Calculated properties

[DFT (LDA)] rock salt ZrN [Fm-3m, cubic], -3% biaxial strain in the (001) plane: calculated E_g = 0.00 eV [expt.: unstrained ZrN (Fm-3m): band gap 0 eV (a metal, no gap)]
[HSE06@PBE] rhombohedral PbCdS2 [R3m, rhombohedral]: calculated E_g = 1.99 eV
[HSE06@PBE] SnSi4C5 [P3m1], -1% uniaxial strain along [0001]: calculated E_g = 1.92 eV
[DFT-PBEsol] monoclinic MnFePt2Ni4 [C2/m, monoclinic], +0.75% uniaxial strain along [001]: calculated E_g = 0.00 eV
[DFT-PBEsol] SrHfBi2Sb4 [P4/mmm], at 1 GPa: calculated E_g = 0.00 eV
[GW (G0W0@PBE)] tetragonal SiO2 [P42/mnm, tetragonal], on the lattice of GeO2: calculated E_g = 4.29 eV [expt.: unstrained SiO2 (phase not stated): band gap 9.0 eV (indirect)]
[DFT-PBEsol] rhombohedral Cs3RbLi2In2Br12 [R3m, rhombohedral], on the lattice of Cs3RbLi2In2Cl12: calculated E_g = 2.27 eV
[revPBE+D3(BJ)] rhombohedral CuGaSTe [R3m, rhombohedral] (remark: doubtful: the gap is so narrow that the bands may be crossed or inverted): calculated E_g = 0.12 eV
[rSCAN] zinc blende GaAs [F-43m, cubic], +1.5% biaxial strain in the (001) plane, other dimensions held: calculated E_g = 0.61 eV [expt.: unstrained GaAs (zincblende, F-43m): band gap 1.42 eV (297 K, earlier measurement quoted from literature)]
[HSE06@PBE] monoclinic HfPtS4 [P2/m, monoclinic], +2.4% biaxial strain in the (100) plane: calculated E_g = 1.15 eV
[DFT (LDA)] orthorhombic In4SnSiO10 [Amm2, orthorhombic]: calculated E_g = 1.25 eV
[DFT-PBE] Ag3AsS3 [R3c]: calculated E_g = 1.17 eV [expt.: band gap 2.0 eV (approximate)]
[hybrid DFT (HSE06)] Y2GaAlN4 [P3m1], at 3 GPa: calculated E_g = 2.27 eV
[HSE06@PBE] ZrS2, sheet: calculated E_g = 2.10 eV
[DFT-PBEsol] orthorhombic AgGa [Cmmm, orthorhombic]: calculated E_g = 0.00 eV
[DFT (r2SCAN)] monoclinic Al3B5N8 [Cm, monoclinic], -2% uniaxial strain along [100]: calculated E_g = 3.69 eV
[PBE0@PBE] monoclinic ordered Si0.5Ge0.5 [C2/m, monoclinic], +0.75% biaxial strain in the (100) plane: calculated E_g = 1.62 eV [expt.: Si0.5Ge0.5 (alloy, amorphous): optical gap 1.45 eV (film, hydrogenated a-Si,Ge:H, about 50 at.% Ge, glow discharge, Tauc plot)]
[DFT-PBE] CsTlClF2 [Imm2]: calculated E_g = 2.36 eV
[LDA+SOC] monoclinic W2MoSi6 [C2/m, monoclinic]: calculated E_g = 0.00 eV
[GW (G0W0@PBEsol)] rhombohedral LaAl2GaO6 [R3, rhombohedral]: calculated E_g = 5.90 eV
[HSE06@PBE] trigonal In4TeSe2S [P3m1, trigonal], -2.4% uniaxial strain along [1-100]: calculated E_g = 0.67 eV
[HSE06@PBE] cubic Ba2BiSbO6 [Fm-3m, cubic]: calculated E_g = 2.62 eV
[PBE0] trigonal YScAlN3 [P3m1, trigonal]: calculated E_g = 2.08 eV
[B3PW91] monoclinic InAlAsSb [Pm, monoclinic], +0.75% uniaxial strain along [100] (remark: doubtful: the run may have ended in a false, metastable or unconverged electronic or spin state): calculated E_g = 0.25 eV